In2AlPSb2 in Cm, at 1 GPa | r²SCAN | volume 29.2 A^3/atom
Na2HOBr in P21/m | PBEsol+D3 | E<sub>form</sub> -1.74 eV atom⁻¹
ordered CaS<sub>0.5</sub>Se<sub>0.5</sub> in R-3m, no. 166, +0.75% (0001) biaxial strain | r²SCAN | calculated direct band gap 3.425 eV
Cu<sub>2</sub>CdMgO<sub>4</sub> in R3m, no. 160 | HSE06 (remark: doubtful: the run may have ended in a false, metastable or unconverged electronic or spin state) | calculated band gap 0.00 eV
Mg₄CsPAs₂ in P4/mmm, No. 123, 4.5 GPa | HSE06 | lowest optical-branch frequency at the BZ center (negative for an imaginary mode) 65.96 cm⁻¹
GePb<sub>4</sub>C in Cm, no. 8 | PET-OMAD-S (machine-learned potential) (remark: doubtful: it relaxed to a cell whose proportions differ from the given one's by over 8%) | E<sub>form</sub> 0.60 eV atom⁻¹
InBNP in P3m1, no. 156, under 5 GPa | r²SCAN | calculated band gap 0.18 eV
MgH<sub>4</sub>O<sub>2</sub>I<sub>2</sub> in C2/m, no. 12 | LDA | hole effective mass (harmonic mean over directions) 0.928 m0
ZrBa<sub>2</sub>GeO<sub>6</sub> in Fm-3m, no. 225 | DD-RSH-CAM+SOC | calculated band gap 6.93 eV
Mg2PtAg in P4/mmm | PET-MAD-S 1.6 (machine-learned potential) | compression modulus 79 GPa
Al<sub>4</sub>NbTi in F-43m, no. 216 | PBEsol | lowest optical-branch frequency at the BZ center (negative for an imaginary mode) 109.5 cm⁻¹ | electron-phonon coupling constant λ 0.286 | electron mean free path at 300 K 6.869 nm
Al<sub>3</sub>CuRu<sub>2</sub> in P4/mmm, no. 123 | r²SCAN | phonon contribution to the basal-plane electrical resistivity at 300 K 6.472 μΩ cm | 300 K lattice-scattering resistivity along c 12.35 μΩ cm | electron mean free path at 300 K 18.66 nm
Ba2Sr2P2O in I4/mmm | SCAN | hole effective mass (harmonic mean over directions) 0.358 m0
InAu<sub>3</sub>Sb<sub>2</sub> in I4/mmm, no. 139 | PBEsol | E<sub>form</sub> -0.08 eV atom⁻¹
SnCa<sub>3</sub>F<sub>2</sub> in Cmcm, no. 63, +1.6% (001) biaxial strain | r²SCAN | total (electronic + ionic) dielectric constant 22.1
In3Ga2As4Sb in R3m, +2% biaxial strain in the (0001) plane, other dimensions held | r²SCAN | mean distance to the closest neighbouring atom 2.586 Å | minimum first-shell coordination distance d<sub>min</sub> of As 2.469 Å | d<sub>max</sub> from As to its first coordination shell 2.669 Å
Li<sub>3</sub>Sb in Immm, no. 71 | r²SCAN (remark: doubtful) | average electron effective mass 0.35 m0
Zn<sub>3</sub>PtBa in I4mm, no. 107 | PET-OMAD-S (machine-learned potential) | C44 28.44 GPa | Voigt-Reuss-Hill Poisson ratio ν<sub>VRH</sub> 0.354 | polycrystalline longitudinal sound velocity 3.220 km/s | transverse elastic wave velocity in the polycrystal 1.532 km/s | θ<sub>D</sub>^el 186.8 K
MnCr<sub>3</sub>Hf<sub>2</sub> in R-3m, no. 166, +1.2% [11-20] uniaxial strain | PBEsol | electronic DOS in a window of about ±0.2 eV centered on the Fermi energy 0.686 states/eV per atom | strain energy E<sub>s</sub> 1.286 meV atom⁻¹ | uniaxial stress (+ tensile, − compressive) 2.481 GPa
AlSc<sub>5</sub>N<sub>6</sub> in Cmmm, no. 65 | PET-OMat-S (machine-learned potential) | compression modulus 196 GPa
Y2NBi in P4/nmm, -1% biaxial strain in the (110) plane | PBEsol | electronic DOS in a window of about ±0.2 eV centered on the Fermi energy 0.117 states/eV per atom | strain energy E<sub>s</sub> 2.767 meV atom⁻¹ | half-trace of the in-plane stress tensor (compression negative) -1.971 GPa
CaClBr in P2<sub>1</sub>/m, no. 11 | r²SCAN | lattice constant a 5.693 Å | unit-cell parameter b 4.337 Å | unit-cell edge length c 7.283 Å | calculated density 3.024 g cm⁻³ | mean distance to the closest neighbouring atom 2.839 Å | average distance d<sub>avg</sub> from Ca to the 7 nearest atoms 2.920 Å
8H-SiC in P63mc, at 7.5 GPa | PBEsol (remark: without LO-TO splitting) | highest Γ-point phonon frequency 973 cm⁻¹; vs observed: SiC (3-layer polytype, F-43m) at ambient pressure: highest zone-centre phonon = 795 cm⁻¹ (Raman)
NbMoS3Se in P3m1, +0.75% uniaxial strain along [11-20] | SCAN+rVV10 | electronic DOS in a window of about ±0.2 eV centered on the Fermi energy 0.477 states/eV per atom | strain energy E<sub>s</sub> 0.518 meV atom⁻¹ | uniaxial stress (+ tensile, − compressive) 1.232 GPa
KB<sub>3</sub>S<sub>5</sub> in P1, no. 1 | BEEF-vdW | θ<sub>D</sub>^el 280.1 K
2H-Au | PET-OMat-S (machine-learned potential) (remark: without LO-TO splitting) | highest Γ-point phonon frequency 135 cm⁻¹
Co<sub>4</sub>LuY<sub>3</sub> in Cm, no. 8, under 7.5 GPa | PET-MAD-S 1.6 (machine-learned potential) (remark: without LO-TO splitting) | highest Γ-point phonon frequency 293 cm⁻¹
Lu<sub>2</sub>S<sub>2</sub>Te in P-3m1, no. 164, same cell size and shape as La<sub>2</sub>S<sub>2</sub>Te | HSE06 | calculated direct band gap 2.920 eV
Sr2LaAgF8 in I4/mmm | r²SCAN | calculated density 4.935 g cm⁻³ | mean distance to the closest neighbouring atom 2.456 Å | lattice constant a 5.792 Å | unit-cell edge length c 11.51 Å | average Sr-site bond length (8 nearest neighbors) 2.502 Å
Ta<sub>2</sub>Ca<sub>3</sub>O<sub>8</sub> in C2/m, no. 12, same cell size and shape as Ca<sub>3</sub>V<sub>2</sub>O<sub>8</sub> | r2SCAN+D3(BJ)-ATM (remark: without LO-TO splitting) | highest Γ-point phonon frequency 992 cm⁻¹
Ga<sub>2</sub>KCsS<sub>4</sub> in I422, no. 97 | r2SCAN-L | volume 25.6 A^3/atom
Li<sub>2</sub>KSbSe<sub>2</sub>S<sub>2</sub> in Fmm2, no. 42 | PET-OMat-S (machine-learned potential) | compression modulus 21 GPa